formula, space group, method, remark, magnetic moment [μB/atom], experiment
Mg5Pd6Bi, Cmmm, r2SCAN meta-GGA, -, 0.00, -
BaGa2SiS6, P1, r2SCAN+rVV10, -, 0.00, -
Mg3FeO4, Pm-3m, r2SCAN+U, -, 0.00, -
BiCu4Al3(SO4)8, C2/m, r2SCANh, -, 0.00, -
TiSn2O6, P4_2/mnm, HSE06 hybrid DFT, -, 0.00, -
Ra2Sb2O7, P-1, r2SCAN meta-GGA, -, 0.00, -
V3Ru4Si, Im-3m, r2SCAN meta-GGA, -, 0.32, -
Sc2TaB6, P6/mmm, r2SCAN+rVV10, -, 0.00, -
PrMnO4, P2_1/c, r2SCAN+rVV10, 4f moments left out; the magnetic order is undecided, 0.33, -
BaTbAgS3, C2/m, r2SCAN meta-GGA, 4f moments left out, 0.00, -
MnP-type palladium monosilicide, Pnma, r2SCAN meta-GGA, -, 0.00, -
ilmenite-type TlSbO3, R-3, r2SCAN+rVV10, -, 0.00, -
RaCa7Zr12O32, Cm, r2SCAN meta-GGA, -, 0.00, -
Li3Ba2MgSb4, P-4m2, r2SCAN+rVV10, the magnetic order is undecided, 0.08, -
LiH2SeI, P21, optB86b-vdW, -, 0.00, -
Cs2SnP2, Ibam, r2SCAN+rVV10, -, 0.00, -
TbAgAl2, Cmcm, r2SCAN meta-GGA, 4f moments left out, 0.00, -
B2 YRh, -, DFT-LDA, -, 0.00, -
Gd4N2S3, C2/m, r2SCAN meta-GGA, -, 0.00, -
Sc3Mg4Al, P4mm, r2SCAN meta-GGA, the magnetic order is undecided, 0.10, -
Bi24Ga7AlO48, Cm, r2SCANh, -, 0.00, -
CeCo2Si2, I4/mmm, r2SCAN meta-GGA, -, 0.09, -
HfMoAl6, P4/mmm, r2SCAN meta-GGA, -, 0.00, -
CuAlOS, P2_1/c, r2SCAN meta-GGA, -, 0.00, -
Zr5RuSb2, I4/mcm, DFT (PBEsol), -, 0.00, -
Ag8WSb7S8, Cm, r2SCAN+rVV10, -, 0.00, -
Zr5Al6, Cmmm, r2SCAN meta-GGA, -, 0.00, -
Ba8MgNi7F32, P1, r2SCAN+U, the magnetic order is undecided, 0.04, -
Y12Co5Ga, Immm, r2SCAN meta-GGA, -, 0.00, -
monoclinic bismuth manganite, C2/c, r2SCAN+rVV10, -, 0.80, "saturation moment per atom 0.784 μB (monoclinic distorted perovskite, magnetization)"
Sr3NdMn2O8, Amm2, r2SCAN meta-GGA, 4f moments left out; the magnetic order is undecided, 0.50, -
KNaGdNbO5, P4/nmm, r2SCAN meta-GGA, the magnetic order is undecided, 0.78, -